Calculated properties

CoPtPdNi (Pmmm); r2SCAN+rVV10; net magnetization 0.97 Bohr magnetons per atom
In2Ga2SbAs3 (R3m); DFT-PBE; enthalpy of formation -0.19 eV per atom
Hf3ZrC2N2 (Pm); DFT (LDA); D(E) averaged from about 0.4 eV below to about 0.4 eV above E_F 0.238 states/eV per atom
TiCl4 (P2/c); DFT (LDA); enthalpy of formation -1.83 eV per atom
NbSSe, 2D sheet, bilayer, 0° twist, Se at the hollow site; DFT (LDA) (remark: doubtful); work function φ 6.05 eV
Sc2ZrAs2SeS (Pmmm), periodic 1/1 multilayer; DFT-PBE; atomic volume 22.2 Å³/atom
As2SSeI2 (Pmn2_1); HSE06@PBE; calculated bandgap energy 1.80 eV
zinc-blende GaAs; PET-MAD-S 1.6 (machine-learned potential); atomic volume 22.8 Å³/atom [experiment: volume = 22.59 Å³/atom (diffraction)]
GaAlSiO (P3m1); DFT-PBEsol; D(E) averaged from about 0.4 eV below to about 0.4 eV above E_F 0.362 states/eV per atom
Y2Al2SiGe (C2/m), periodic 2/2 multilayer; PET-OMAD-S (machine-learned potential); enthalpy of formation -0.70 eV per atom
SnSTe, 2D sheet; DFT (LDA); calculated bandgap energy 0.00 eV
TaSiC2 (P63mc); WC; D(E) averaged from about 0.4 eV below to about 0.4 eV above E_F 0.338 states/eV per atom
anatase TiO2; DFT (LDA); mean clamped-ion dielectric constant 6.749; n_avg (long-wavelength limit, mean over directions) 2.598; optical birefringence (extraordinary minus ordinary) -0.118 [experiment: electronic permittivity = 6.25 (anatase, single crystal, from square of refractive index), refractive index = 2.52 (anatase, powder, pigment), size of the birefringence = 0.07 (anatase, single crystal, at 589 nm)]
Zn4Se2TeS (Pm), periodic 2/2 multilayer; PBE0; calculated bandgap energy 2.52 eV
Ag2Li4BiSb (P4/nmm), 2 + 2 superlattice; DFT-PBEsol (remark: doubtful: the cells may differ in a second way, such as a distortion that only some of them made, so their differences needn't come from the stated change); atomic volume 17.7 Å³/atom
GaSe, 2D sheet, 2L, θ = 180°, Se atop Ga; r2SCAN+D3(BJ); cell parameter a 3.752 Å; mean nearest-neighbour distance 2.444 Å; thickness between the outermost atoms 12.82 Å; vertical separation of the two layer centers 8.065 Å